Computed values

| Formula | Space group | Case | observed | Theory | Remark | Result |
|---|---|---|---|---|---|---|
| Ni8Ge3Si5 | Cm | - | - | PET-OMat-S (machine-learned potential) | - | E_form -0.39 eV per atom |
| ordered RbBr0.5I0.5 | #123 | cell parameters taken from Cs2BrI | - | PET-MAD-S 1.6+D3(BJ) (machine-learned potential) | - | bulk modulus B0 8 GPa |
| Cr3Si-type trimolybdenum silicide | - | - | volume 14.61 Å³/atom (diffraction) | LDA | - | cell volume per atom 14.1 Å3/atom |
| K2NiF4-type distrontium ruthenate | - | - | - | PBE | - | net magnetization 0.04 μB per atom |
| TiMoN2 | #166 | - | - | PET-OMAD-S (machine-learned potential) | - | bulk modulus B0 296 GPa |
| LaAgHf2O6 | #123 | - | - | PBE | - | theoretical band-gap energy 1.61 eV |
| ZrSn3Se8 | #164 | - | - | rVV10 | - | mass density 5.563 g/cm^3; average distance from each atom to its closest neighbor 2.766 Å; cell length a 3.900 Å; lattice parameter c 24.45 Å; mean Zr-site bond distance (CN = 6) 2.742 Å |
| LuPb2AsS6 | #123 | - | - | r2SCAN | - | cell volume per atom 24.6 Å3/atom |
| Ni3Zn3Ge2 | #6 | - | - | PBE | doubtful: it includes the strain energy of another functional's geometry | E_form -0.09 eV per atom |
| Ca2ZnAs2 | #139 | - | - | HSE06@PBE | - | theoretical minimum direct band gap 1.537 eV |
| BiSbS3 | - | sheet | - | r2SCAN | doubtful | electron affinity (EA) 5.30 eV |
| Pb2HfTiO6 | #160 | +1.5% biaxial strain in (11-20), no Poisson relaxation | - | PBEsol | - | electron effective mass m* 1.18 m_0 |
| Sn2OF2 | #12 | -0.5% equibiaxial strain in (001) | unstrained Sn2OF2 (C2/m): volume 18.87 Å³/atom (diffraction) | rev-vdW-DF2 | - | cell volume per atom 18.6 Å3/atom |
| stannous sulfate (SnSO4) | #62 | at 6 GPa | - | rVV10 | - | lowest optical-branch frequency at the BZ center (negative for an imaginary mode) 26.07 cm^-1 |
| titanium orthosilicate (TiSiO4) | #3 | - | - | r2SCAN | doubtful: it includes the strain energy of another functional's geometry | E_form -3.13 eV per atom |
| aluminum nitride (AlN) | #225 | at 3 GPa | - | PBE | - | hole conductivity effective mass (directional harmonic mean) 0.652 m_0 |
| Hf2PtNiGe2 | #115 | - | - | r2SCAN | - | cell volume per atom 17.8 Å3/atom |
| ordered InP0.2As0.8 | #8 | - | - | r2SCAN | - | mean In-site bond distance (CN = 4) 2.628 Å |
| BeCu2 | #227 | - | - | PBEsol | - | lowest optical-branch frequency at the BZ center (negative for an imaginary mode) -132.6 cm^-1 |
| Ir2Cu3Al3 | #187 | - | - | SevenNet-l3i5 (machine-learned potential) | - | cell volume per atom 14.9 Å3/atom |
| SrSi2 | R-3m | - | - | MACE-MPA-0 (machine-learned potential) | without LO-TO splitting | highest Γ-point phonon frequency 327 cm^-1 |
| rock salt tin monoselenide | #225 | +1.5% uniaxial strain parallel to [001] | unstrained SnSe (Fm-3m): volume 27.27 Å³/atom (diffraction) | PBEsol | - | cell volume per atom 26.5 Å3/atom |
| MAB phase Mo2AlB2 | Cmmm | - | - | PBEsol | without LO-TO splitting | highest Γ-point phonon frequency 769 cm^-1 |
| SrHfMo2P6 | Pma2 | - | - | PBE | doubtful: it includes the strain energy of another functional's geometry | E_form -0.60 eV per atom |
| Cu3Au-type PtCu3 | - | - | - | PBEsol | - | C44 97.46 GPa; νH 0.353; aggregate compressional wave velocity VP 4.685 km/s; shear sound speed (polycrystalline) 2.233 km/s; Debye temperature ΘD from the average sound velocity 323.6 K |
| In4TeSeS2 | P3m1 | - | - | LDA | without LO-TO splitting | highest Γ-point phonon frequency 270 cm^-1 |
| ReSb4 | P-1 | -1% biaxial strain in the (100) plane | - | PBEsol | - | cell volume per atom 25.7 Å3/atom |
| perovskite TiFeO3 | #62 | +1% equibiaxial strain in (100) | - | PBEsol | not the ground state | longest O bond length in the first coordination shell 2.055 Å; εzz (z normal to the (100) plane) -0.953 % |
| indium bismuthide (InBi) | #186 | - | - | PBEsol | doubtful | electronic DOS in a window of about ±0.2 eV centered on the Fermi energy 0.050 states/eV per atom |
| Ti5Se4 | #87 | -0.75% equibiaxial strain in (001) | - | PET-MAD-S 1.6 (machine-learned potential) | - | E_strain 1.194 meV atom⁻¹; average in-plane stress (tensile positive) -1.429 GPa |
| smithsonite (zinc carbonate) | - | at 20 GPa | ZnCO3 (smithsonite, R-3c) at ambient pressure: a = 4.66, c = 15.02 Å, density 4.3 g/cm³ (single crystal, specific gravity) | PBEsol | - | cell length a 4.560 Å; lattice parameter c 13.81 Å; mass density 5.023 g/cm^3; average distance from each atom to its closest neighbor 1.427 Å; shortest bond length from Zn to its first coordination sphere 2.014 Å; longest Zn bond length in the first coordination shell 2.014 Å |
| Ga5InN6 | #156 | - | - | LDA | doubtful: it includes the strain energy of another functional's geometry | E_form -0.80 eV per atom |